Simulation summary

When an ordered GaAs0.2Sb0.8(100) slab in Imm2 (8.7 Å thick) is calculated with DFT-PBE, the calculated min. direct gap is 0.790 eV. In experiments on bulk GaAs0.2Sb0.8 (alloy, F-43m), the band gap is 0.68 eV (polycrystal, 300 K, optical).
When a 6H-ZnS(10-10) slab (7.8 Å thick) is calculated with HSE06@PBE, the calculated min. direct gap is 1.986 eV. In the lab, bulk ZnS (6H, P63mc) shows a band gap of 3.84 eV.
When an ordered Sc0.6Ga0.4N(110) slab in I4/mmm (6.6 Å thick) is calculated with DFT-PBEsol, the calculated min. direct gap is 0.836 eV.
We ran HSE06@PBE on zircon-type LuPO4 and found that its calculated min. direct gap is 8.028 eV. Experimentally, LuPO4 (I41/amd) has a band gap of 8.3 eV.
We ran PBE+D4 on AlN in Fm-3m and found that its calculated min. direct gap is 5.325 eV. In experiments on AlN (F-43m), the smallest direct gap is 5.93 eV (film, spectroscopic ellipsometry).
When In2O3 in Pbcn is calculated with PBE0@PBE, the calculated min. direct gap is 3.163 eV. In the lab, In2O3 (cubic, Ia-3) shows a band gap of 2.8 eV (direct).
When Mg2CdZnO4 in Cm is calculated with DFT-HSE06, the calculated min. direct gap is 2.676 eV.
When rutile-type ZrO2 in P42/mnm is calculated with HSE06@PBE, the calculated min. direct gap is 5.625 eV. As measured, ZrO2 (monoclinic, P21/c) has a smallest direct gap of 5.3 eV (electron energy loss spectroscopy).
When a sheet of Mo2S3Se in C2/m (2 layers) is calculated with HSE06@PBE, the calculated min. direct gap is 1.967 eV.
When a KNaGeF6(110) slab in F-43m (5.9 Å thick) is calculated with revPBE+D3(BJ), the calculated min. direct gap is 5.514 eV.
We ran HSE06@PBE on a nanosheet of WS3 in P4/ncc (2 layers thick) and found that its calculated min. direct gap is 1.577 eV.
We ran r2SCAN+D3(BJ) on InAl2Sb3 in Imm2 and found that its calculated min. direct gap is 1.271 eV.
When a nanosheet of ordered W0.5Mo0.5S2 in C2/m (2 layers thick) is calculated with DFT (LDA), the calculated min. direct gap is 1.626 eV. Experimentally, bulk W0.5Mo0.5S2 (alloy, P63/mmc) has a smallest direct gap of 1.86 eV (300 K, A exciton transition energy, exciton binding not added).
We ran DFT-HSE06 on a TiRuTe(110) slab in F-43m (10.7 Å thick) and found that its calculated min. direct gap is 0.880 eV.
When a cotunnite-type BaCl2(001) slab (9.4 Å thick) is calculated with HSE06@PBE, the calculated min. direct gap is 6.570 eV.
When a hexagonal CdTe(10-10) slab (4.0 Å thick) is calculated with DFT (LDA), the calculated min. direct gap is 1.650 eV. In the lab, CdTe (P63mc) shows a band gap of 1.47 eV (film, UV-Vis absorption).
When a MgHf2O5(001) slab in Cmcm (10.5 Å thick) is calculated with PW91, the calculated min. direct gap is 3.862 eV.
We ran r2SCAN+D3(BJ) on CaCdCl4 in C2/m and found that its calculated min. direct gap is 4.428 eV.
When a (001) film of GaN (about 8 Å thick) is calculated with HSE06@PBE, the calculated min. direct gap is 2.900 eV.
When SnSi2Ge3 in P3m1 is calculated with DFT-HSE06, the calculated min. direct gap is 0.540 eV.
We ran HSE06@PBE on the (100) surface of NaN3 in C2/m (8.9 Å film) and found that its calculated min. direct gap is 5.463 eV.
When the (010) surface of La2OS2 in Pnma (6.1 Å film) is calculated with DFT-PBE, the calculated min. direct gap is 2.150 eV.
We ran DFT (LDA) on a scheelite-type RbTcO4(001) slab (13.1 Å thick) and found that its calculated min. direct gap is 3.536 eV.
We ran HSE06@PBE on a MgBe2As2(11-20) slab in P-3m1 (7.5 Å thick) and found that its calculated min. direct gap is 1.728 eV.